Simulation summary

compound & symmetry & case & functional & remark & result & experimental value \\
\hline
Cd2ZnTe3 & I-4m2 & - & PET-OMat-S (machine-learned potential) & - & volume 34.0 Å^3/atom & - \\
BN & P-6m2 & free-standing 2D crystal, 3 layers & HSE06 & - & electron affinity χ 0.84 eV & BN (cubic, F-43m): electron affinity -0.3 eV \\
In$_2$AlGaS$_6$ & P1 & - & PBE+D3(BJ) & doubtful: it includes the strain energy of another functional's geometry & mixing enthalpy with respect to Cc InGaS$_3$ and Cc InAlS$_3$ 0.417 meV/atom & - \\
vacancy-ordered double perovskite K$_2$PtBr$_6$ & - & - & GGA-PBE & - & volume 32.5 Å^3/atom & volume 30.80 Å³/atom (diffraction) \\